At the WC level, intermetallic Y3Ru2In in P4/mmm (+2% biaxial strain in the (110) plane) shows a density of electronic states g(E) within roughly 0.2 eV on either side of the Fermi level of 0.540 states/eV per atom, a strain energy E_s of 6.193 meV atom⁻¹ and a mean in-plane stress (negative in compression) of 2.289 GPa. At the BEEF-vdW level, the tin iron germanide SnFe3Ge2 in P6/mmm (-0.5% uniaxial strain along [11-20]) shows a net spin moment of 0.84 μB/atom. According to HSE06, Pb3SSe2 in I4/mmm has an a-axis length of 4.319 Å, a cell parameter along the c axis of 18.32 Å, a volumetric mass density of 7.889 g/cm3, an average nearest-neighbor distance ⟨d_NN⟩ of 3.019 Å and an average distance from Se to its 6 nearest neighbors of 3.066 Å. According to MACE-MPA-0 (machine-learned potential), CsMg4PAs2 in P4/mmm has a wavenumber of the lowest-lying optical phonon at the Brillouin zone centre (negative if imaginary) of 29.16 cm-1. At the HSE06+BSE level, LiCdBO3 in P-1 shows a real part of the complex refractive index at 589 nm with excitonic effects of 1.887. At the GW (G0W0 from r2SCAN) level, MgHg2Be2ZnS6 in Cm shows a calculated bandgap energy of 2.67 eV. According to PBEsol, monoclinic CaGe2O5 (-3% uniaxial strain along [010]) (remark: without LO-TO splitting) has a highest-frequency Γ mode without LO–TO splitting of 854 cm-1. At the r2SCAN+D3(BJ)-ATM level, Ag2B2SSe3 in C2 (remark: doubtful) shows a harmonic mean of the directional hole effective masses of 0.367 m_0. At the r2SCAN level, Mn3Si in Pm-3n (remark: doubtful) shows a formation energy per atom of -0.05 eV per atom. As measured, Mn3Si (Fm-3m) has a formation enthalpy of -25.6 kcal/mol (298 K). According to r2SCAN+SOC, the barium cadmium bismuth bromide BaCdBiBr in R-3m has a V/N of 36.3 Å³ per atom. At the PET-OMat-S (machine-learned potential) level, intermetallic Hf2VW in Fm-3m shows a wavenumber of the lowest-lying optical phonon at the Brillouin zone centre (negative if imaginary) of 79.70 cm-1. At the PET-MAD-S 1.6 (machine-learned potential) level, Pd2GeSi in P4mm (remark: without LO-TO splitting) shows a highest-frequency Γ mode without LO–TO splitting of 315 cm-1. At the PBEsol level, Ag2PbCdCl6 in R3 shows a formation energy per atom of -0.85 eV per atom. According to PBEsol, Gd2Co2Si5Ge in Amm2 has a mean nearest-neighbour distance of Ge of 2.253 Å. According to PBEsol, ordered Mg0.5Hg0.5S in Pmmn (remark: without LO-TO splitting) has a highest-frequency Γ mode without LO–TO splitting of 279 cm-1. According to r2SCAN, the zinc lead phosphide ZnPbP2 in I-42d has a V/N of 23.8 Å³ per atom. According to PET-OMAD-S (machine-learned potential), Ba2TaNbO6 in Fm-3m has a polycrystalline shear wave velocity of 3.434 km s⁻¹ and a Debye temperature Θ_D from the average sound velocity of 477.7 K. At the PBEsol level, intermetallic Mg2HfPt3 in P4/mmm shows a V/N of 16.4 Å³ per atom. At the TM level, the lithium magnesium platinum phosphide LiMgPtP in F-43m shows a density of electronic states g(E) within roughly 0.2 eV on either side of the Fermi level of 0.122 states/eV per atom. According to r2SCAN, the beryllium mercury zinc sulfide BeHgZn2S4 in R3m has an effective mass of electrons of 0.20 m_0. At the r2SCAN level, the silver zinc chloride Ag2ZnCl4 in I-4 shows an a-axis length of 5.714 Å, a cell parameter along the c axis of 10.96 Å, a volumetric mass density of 3.925 g/cm3 and an average nearest-neighbor distance ⟨d_NN⟩ of 2.367 Å. At the HSE06 level, intermetallic NbRh in Cmmm shows a V/N of 15.5 Å³ per atom. In the lab, NbRh (P4/mmm) shows a volume of 15.38 Å³/atom (diffraction). At the AM05 level, intermetallic MgTiGa2 in P4/mmm shows a V/N of 15.9 Å³ per atom. At the LDA level, Mg2C in Fm-3m (+1.5% biaxial strain in the (110) plane) shows a V/N of 13.1 Å³ per atom.